When Ag14AlSn (space group Amm2) is calculated with r2SCAN, the mean atomic volume is 17.6 Å3/atom. When Rb2Cd2Te2Se (space group C2/m) is calculated with r2SCAN+rVV10, the mean atomic volume is 35.8 Å3/atom. We ran r2SCAN+U on FeV2O6 (space group P21/c) and found that its mean atomic volume is 9.9 Å3/atom. We ran r2SCAN on SrAl2Si2 (space group Pnma) and found that its mean atomic volume is 22.2 Å3/atom. We ran r2SCAN+rVV10 on InF4 (space group C2/m) and found that its mean atomic volume is 15.6 Å3/atom. When Pd2InBi (space group Pbcm) is calculated with r2SCAN, the mean atomic volume is 21.3 Å3/atom. When HfZr3Ir2 (space group Pmc21) is calculated with r2SCAN, the mean atomic volume is 20.4 Å3/atom. We ran r2SCAN+rVV10 on Ni2HfTe3 (space group P2_1/m) and found that its mean atomic volume is 23.8 Å3/atom. We ran r2SCAN on Mg6Pd2In (space group Immm) and found that its mean atomic volume is 20.3 Å3/atom. When Fe5Pd5Pt2 (space group C2/m) is calculated with r2SCAN, the mean atomic volume is 14.1 Å3/atom. In experiments on Rb2KRhF6 (Fm-3m), the volume is 17.48 Å³/atom (diffraction). We ran r2SCAN on Rb2KRhF6 (space group I4/m) and found that its mean atomic volume is 17.6 Å3/atom. Measurements on C3H3Cu3I3N3 (Pnma) find a volume of 17.74 Å³/atom (150 K, diffraction). We ran r2SCAN+rVV10 on C3H3Cu3I3N3 (space group Pnma) and found that its mean atomic volume is 17.2 Å3/atom. When LaMgPd4Zn2 (space group R-3m) is calculated with r2SCAN, the mean atomic volume is 17.6 Å3/atom. We ran r2SCAN+rVV10 on Mg2Al2Se4S (space group P-3m1) and found that its mean atomic volume is 22.5 Å3/atom. When Y2Cu3Au (space group Fmmm) is calculated with r2SCAN, the mean atomic volume is 19.1 Å3/atom. When La8Ni2C (space group C2/m) is calculated with r2SCAN, the mean atomic volume is 30.3 Å3/atom. When CsTl2ZnBr5 (space group I4/mcm) is calculated with r2SCAN+rVV10, the mean atomic volume is 32.7 Å3/atom. When LaYAsS (space group R3m) is calculated with r2SCAN+rVV10, the mean atomic volume is 24.9 Å3/atom. When La3Ga8 (space group Immm) is calculated with r2SCAN, the mean atomic volume is 22.1 Å3/atom. We ran r2SCAN+rVV10 on SiAs (silicon arsenide) (space group R-3m) and found that its mean atomic volume is 22.8 Å3/atom. We ran r2SCAN on Eu3GeO5 (space group Cmc2_1) and found that its mean atomic volume is 14.9 Å3/atom. We ran r2SCAN on Sc4Sb3S (space group Cmmm) and found that its mean atomic volume is 23.5 Å3/atom. When Ca2Mg3Pd (space group R-3m) is calculated with r2SCAN, the mean atomic volume is 24.6 Å3/atom. When K2SnI4 (space group Cmmm) is calculated with r2SCAN+rVV10, the mean atomic volume is 46.6 Å3/atom.